lutetium oxide Lu₂O₃ (Pbcn, #60) / G0W0@r2SCAN, before the exciton / theoretical G₀W₀ quasiparticle gap (excitonic effects neglected): 6.33 eV
yttrium indium telluride Y₃InTe₆ (R3, #146) / HSE06 / theoretical band gap E_g: 1.04 eV
Cs₂RbAg₂GaS₄ (P2₁/c, #14) / r2SCAN+rVV10 / ρ: 4.05 g cm⁻³ / energy relative to competing phases: 38 meV per atom / cohesive energy E_c: 3.37 eV atom⁻¹
Ba-Sr-Hg-Sn compound BaSrHgSn (Amm2, #38) / r²SCAN / E_f: -0.65 eV atom⁻¹
AlSb₃O₆ (P2₁, #4) / r2SCAN+rVV10 / net spin moment: 0.00 μB per atom
Fe-Pd compound Fe₃Pd₂ (P4/mmm, #123) / r²SCAN (remark: the magnetic order is undecided) / net spin moment: 1.87 μB per atom
copper cobalt oxide CuCoO₂ (P6₃/mmc, #194), spin-restricted / r2SCAN+U / V/N: 9.8 Å³/atom; vs experimental value: CuCoO2 (R-3m): volume 10.05 Å³/atom (diffraction)
CsRb5BaSi8O20 (Pc) / HSE06 / theoretical smallest direct band-gap energy E_g,dir: 5.99 eV / theoretical E_g^SOC: 5.96 eV
Y5Ir2Bi (I4/mcm) / r²SCAN / bulk elastic modulus: 63 GPa
potassium thallium gallium telluride KTlGa₂Te₃ (P2/m, #10) / r²SCAN / electronic dielectric permittivity ε_el (r2SCAN meta-GGA): 8.53
Ag₂Hg₅GeS₈ (I4̄m2, #119) / r2SCAN+rVV10 / ρ: 6.58 g cm⁻³ / energy relative to competing phases: 76 meV per atom / cohesive energy E_c: 2.61 eV atom⁻¹
wurtzite AlP (P63mc) / an optimally tuned hybrid / theoretical band gap E_g: 2.97 eV; vs experimental value: AlP (zincblende, F-43m): band gap 2.45 eV (298 K, indirect)
hafnium zirconium silicide HfZrSi₂ (Amm2, #38), spin-orbit: if heavy / the bands' velocities (r2SCAN, with PBEsol's spin-orbit correction) / unscreened plasma frequency (r2SCAN, spin-orbit corrected where applicable): 3.54 eV
SnSb₂Te₄ (R3̄m, #166) / r2SCAN+rVV10 / net spin moment: 0.00 μB per atom
cadmium zinc manganese sulfide CdZn₃Mn₄S₈ (P1, #1) / r²SCAN / net spin moment: 0.00 μB per atom
Co-Ni compound CoNi₂ (Cmcm, #63) / r²SCAN / bulk elastic modulus: 223 GPa
sodium tin phosphide NaSnP (P6₃mc, #186), (0001) facet / r2SCAN+rVV10 (remark: may be polar) / surface energy σ: 0.77 J/m^2
sodium tantalum oxide NaTaO₃ (R3c, #161), (022̄1) facet / r²SCAN / surface energy σ: 1.27 J/m^2
iron cobalt silicide FeCoSi₂ (R3, #146), (022̄1) facet / r²SCAN / surface energy σ: 2.38 J/m^2
SrB2O4 (P21/c) / r²SCAN / E_f: -2.92 eV atom⁻¹
samarium bismuth telluride SmBiTe (P4/nmm, #129) / r²SCAN (remark: 4f moments left out) / net spin moment: 0.00 μB per atom
AgZnSbTe₄ (I4̄, #82) / r²SCAN / E_f: -0.14 eV atom⁻¹
beryllium aluminum selenide BeAl₂Se₄ (Pnma, #62) / r2SCAN+rVV10 / V/N: 19.6 Å³/atom
BaMnAsF (P4/nmm) / Boltzmann equation in r2SCAN / wave-like tunneling fraction of the lattice thermal conductivity at 300 K from the Boltzmann transport equation with r2SCAN: 1.50 % / mean relative phonon linewidth at 300 K (BTE, r2SCAN): 1.19 %
BiGeTe₃ (R3̄, #148) / r2SCAN+rVV10 / ρ: 6.51 g cm⁻³ / energy relative to competing phases: -30 meV per atom / cohesive energy E_c: 3.02 eV atom⁻¹
silver zinc aluminum oxide AgZn₂AlO₄ (I4̄2m, #121) / r²SCAN / largest principal value of the r2SCAN BTE lattice thermal conductivity tensor at 300 K: 4.56 W m-1 K-1
RbSn3Sb3 (P3m1) / r2SCAN+rVV10 (remark: without scattering by electrons; metallic, and in good metals electrons carry most of the heat; the lattice part leaves out scattering by electrons, so may be too high) / lattice thermal conductivity along the a axis at 300 K from the Boltzmann transport equation with r2SCAN: 1.29 W m-1 K-1 / lattice contribution to the thermal conductivity along b at 300 K (Boltzmann transport, r2SCAN meta-GGA): 1.29 W m-1 K-1 / κ_L along c at 300 K (r2SCAN-BTE): 0.62 W m-1 K-1 / Tr(κ_L)/3 of the isotopically pure material at 300 K (BTE, r2SCAN functional): 1.08 W m-1 K-1 / largest principal value of the r2SCAN BTE lattice thermal conductivity tensor at 300 K: 1.29 W m-1 K-1
bismuth niobium oxide Bi₄Nb₂₀O₁₃ (P4/mmm, #123) / r²SCAN / V/N: 15.1 Å³/atom
Co-Be compound CoBe₄ (I4/m, #87) / r²SCAN / ρ: 3.88 g cm⁻³ / cohesive energy E_c: 4.14 eV atom⁻¹ / density of states at the Fermi level: 0.235 per eV per atom
thorium osmium antimonide ThOs₄Sb₁₂ (Im3̄, #204) / r²SCAN / ρ: 9.99 g cm⁻³ / energy relative to competing phases: -16 meV per atom / cohesive energy E_c: 4.28 eV atom⁻¹
Hf₄Si₃AsTe₄ (P4̄2m, #111) / PBEsol / shear modulus: 41 GPa / Young's modulus: 97 GPa
Ba-Ir-Au compound Ba₆IrAu (Fdd2, #43) / r²SCAN / electron–phonon coupling constant times mean square phonon energy: 8 meV² / ω_log (r2SCAN): 5.3 meV